Computed values

Formula  Symmetry  System  Functional  Remark  Mean atomic volume [Å3/atom]  measured
Ca3NSb  Pm-3m  -  PBE  -  23  volume 22.87 Å³/atom (diffraction)
high-pressure rhombohedral ClKO$_3$  -  -  SevenNet-0 (machine-learned potential)  doubtful: it relaxed to a cell whose proportions differ from the given one's by over 8%  18  ClKO3 (P21/m): volume 17.05 Å³/atom (diffraction)
HfMoC  R3m  -  LDA  -  14  -
B2 OsTi  Pm$\bar{3}$m  -  r2SCAN  -  15  volume 14.61 Å³/atom (diffraction)
cadmoselite (cadmium selenide)  -  at 0.5 GPa  PET-MAD-S 1.6+D3(BJ) (machine-learned potential)  -  28  CdSe (P63mc) at ambient pressure: volume 28.05 Å³/atom (diffraction)
fluorite-type platinum dialuminide  Fm$\bar{3}$m  at 1.5 GPa  r2SCAN  -  17  PtAl2 (Fm-3m) at ambient pressure: volume 17.20 Å³/atom (diffraction)
L12 scandium trialuminide  -  -  r2SCAN  -  17  -
trigonal As$_2$SrZn$_2$  P$\bar{3}$m1  -  PBEsol  -  22  -
tetragonal AsBiY$_2$  P4/mmm  -  PBEsol  -  27  -
ZnTe  F-43m  -  PET-OMat-S (machine-learned potential)  -  30  volume 28.22 Å³/atom (diffraction)
α-GeTe  R3m  at 3 GPa  PBE  -  27  GeTe (Fm-3m) at ambient pressure: volume 27.27 Å³/atom (diffraction)
AlN (aluminum nitride)  -  -1.2% uniaxial strain along [1-100]  MEAM (force field)  -  10  unstrained AlN (P63mc): volume 10.43 Å³/atom (diffraction)
hexagonal MoN$_2$Ta  P$\bar{6}$m2  -  LDA  -  10  -
KZnSb  P63/mmc  -  PBEsol  -  31  volume 31.24 Å³/atom (diffraction)
Pb2TeSe  P4/mmm  -  PBEsol  -  31  -
tetragonal AlAs$_2$B  P$\bar{4}$m2  -1% biaxial strain in the (001) plane  PET-OMAD-S (machine-learned potential)  -  18  -
GaSb (gallium antimonide)  -  at 2 GPa  CHGNet 0.3.0+D3(BJ) (machine-learned potential)  -  27  -
rock-salt scandium arsenide  Fm$\bar{3}$m  -  PET-OMAD-S (machine-learned potential)  -  20  volume 20.39 Å³/atom (diffraction)
ZnSe (zinc selenide)  -  +3% biaxial strain in the (110) plane  Stillinger-Weber (force field)  -  23  unstrained ZnSe (F-43m): volume 22.76 Å³/atom (diffraction)
tetragonal Mo$_2$O$_8$PbSr  I$\bar{4}$  -  LDA  -  14  -
hexagonal CoAs (cobalt arsenide)  P6$_3$/mmc  -  MACE-MPA-0 (machine-learned potential)  -  14  CoAs (Cmcm): volume 13.43 Å³/atom (diffraction)
alpha-quartz silica  P3$_1$21  -  PET-OMat-S (machine-learned potential)  -  13  volume 12.54 Å³/atom (diffraction)
tetragonal Ni$_2$B (dinickel boride)  I4/mcm  -  PBEsol  -  8  volume 8.82 Å³/atom (diffraction)
Sr2TeSe  P4/mmm  -  PBEsol  -  33  -
hcp Sc  P63/mmc  -  PET-OMAD-S (machine-learned potential)  -  24  volume 25.00 Å³/atom (diffraction)
tetragonal ordered ZnS$_{0.5}$Te$_{0.5}$  P$\bar{4}$m2  +3% biaxial strain in the (001) plane  PBEsol+D3(BJ)+U  -  23  -
δ′-LiAl3  Pm-3m  -  LDA  -  16  -
rhombohedral C$_2$HfNb  R$\bar{3}$m  -  PBE  -  12  -
rhombohedral CuLaS$_2$  R$\bar{3}$m  -  PBEsol  -  29  CuLaS2 (P21/c): volume 20.86 Å³/atom (diffraction)
tetragonal ordered In$_{0.5}$Al$_{0.5}$P  P$\bar{4}$m2  -  PBEsol  -  23  -
hexagonal CdCuSi  P6$_3$/mmc  -  PBEsol  -  16  -
CaGeO3  R-3c  -  PET-OMat-S (machine-learned potential)  -  15  CaGeO3 (Pnma): volume 10.32 Å³/atom (diffraction)